DFT results

| formula | symmetry | case | measured | theory | remark | result |
|---|---|---|---|---|---|---|
| GeO2 | Pa-3 | - | GeO2 (P42/mnm): volume = 9.26 Å³/atom (diffraction) | PBEsol | - | mean atomic volume 8.7 Å³ per atom |
| hexagonal MgNi2Al | P6_3/mmc, hexagonal | - | - | MACE-MPA-0 (machine-learned potential) | without LO-TO splitting | highest Γ-point phonon frequency 330 cm-1 |
| tetragonal ZrMoN | P4/nmm, tetragonal | - | - | BLYP | - | mean atomic volume 14.1 Å³ per atom |
| NiAs-type CrTe | P6_3/mmc, hexagonal | - | saturation moment per atom = 1.25 μB (0 K) | LDA (VWN) | - | net magnetic moment μ 1.93 μB per atom |
| monoclinic CaCdVO4 | Cm, monoclinic | - | - | revPBE0 | - | highest spin magnetic moment among all atomic sites 0.863 μB |
| hexagonal HfNiGe | P6_3mc, hexagonal | - | - | r2SCAN | - | density 11.06 g cm⁻³; average nearest-neighbor distance ⟨dNN⟩ 2.488 Å; unit-cell parameter a 4.071 Å; c 6.481 Å; average distance from the Hf site to its 14 nearest neighbors 2.926 Å |
| triclinic ordered HgIn0.5Al0.5I2 | P1, triclinic | +0.75% (001) biaxial strain | - | r2SCAN | without LO-TO splitting | highest Γ-point phonon frequency 335 cm-1 |
| GaBP2 | P3m1 | - | - | MS-PBEl | - | formation enthalpy -0.17 eV per atom |
| tetragonal KRb2VO4 | I-42m, tetragonal | at a pressure of 2.5 GPa | - | PET-OMat-S (machine-learned potential) | - | mean atomic volume 20.0 Å³ per atom |
| ZrSn2SSe5 | P3m1 | - | - | r2SCAN+rVV10 | - | mean atomic volume 25.6 Å³ per atom |
| orthorhombic ordered In0.75Al0.25P0.25As0.75 | Pmm2, orthorhombic | at a pressure of 1 GPa | - | PBEsol | - | calculated energy band gap 0.35 eV |
| monoclinic Hf2ZrIr6Pt3 | C2/m, monoclinic | +1.5% (001) biaxial strain | - | HSEsol | - | average DOS within approximately ±0.4 eV of the Fermi level 0.328 states/eV per atom; E_strained − E_unstrained 13.92 meV per atom; direction-averaged in-plane stress σip (positive for tension) 9.460 GPa |